Computed values

When KMn(CO<sub>3</sub>)<sub>2</sub> (#2) is calculated with r2SCAN+U, the atomic volume is 12.3 Å3/atom. We ran r2SCANh on Zn<sub>2</sub>Ti<sub>3</sub>O<sub>8</sub> (#186) and found that its atomic volume is 10.8 Å3/atom. We ran r2SCAN on Cd<sub>3</sub>Se<sub>2</sub>S (#9) and found that its atomic volume is 27.6 Å3/atom. When CuPS (#62) is calculated with r2SCAN+rVV10, the atomic volume is 17.1 Å3/atom. When Ca<sub>6</sub>MnO<sub>8</sub> (#225) is calculated with r2SCAN, the atomic volume is 13.7 Å3/atom. We ran HSE06 on BiMoAsO<sub>6</sub> (#5) and found that its atomic volume is 15.9 Å3/atom. When Ti<sub>2</sub>PtGa (#139) is calculated with r2SCAN, the atomic volume is 15.6 Å3/atom. When FeTa3S6 (P6322) is calculated with rev-vdW-DF2, the atomic volume is 16.3 Å3/atom. When Ba<sub>3</sub>Ti<sub>3</sub>O<sub>6</sub>(BO<sub>3</sub>)<sub>2</sub> (#189) is calculated with r2SCAN, the atomic volume is 12.8 Å3/atom. Experiment gives Ba3Ti3O6(BO3)2 (P-62m) a volume of 13.03 Å³/atom (diffraction). When MgMnFeTaO<sub>6</sub> (#146) is calculated with r2SCAN+U, the atomic volume is 10.9 Å3/atom. When SbB<sub>3</sub>O<sub>6</sub> (#5) is calculated with r2SCAN, the atomic volume is 11.0 Å3/atom. When LaN<sub>2</sub> (#15) is calculated with HSE06, the atomic volume is 14.5 Å3/atom.